First-principles data

Compound & Space group & Case & experiment & Theory & Mean atomic volume [Å³ per atom] \\
\hline
LaIrSn3 & I4mm & - & - & vdW-DF-C09 & 25 \\
SnAg$_2$Ba & R$\bar{3}$m & - & - & WC & 28 \\
YBiF$_6$ & Fm$\bar{3}$m & - & - & r²SCAN & 22 \\
Mg2LaAs2 & P-3m1 & - & - & HSE06 & 24 \\
bcc Ta & - & (111) in-plane biaxial strain of -0.5% & unstrained Ta (Im-3m): volume = 18.01 Å³/atom (diffraction) & HSE06 & 18 \\
MoRh3Zn2 & P4/mmm & - & - & PET-OMat-S (machine-learned potential) & 14 \\
NiPtGeSi & Pmm2 & P = 2.5 GPa & - & HSEsol & 13 \\
Zn$_3$MgSe$_2$Te$_2$ & P3m1 & (0001) in-plane biaxial strain of -3.6% & - & r²SCAN & 25 \\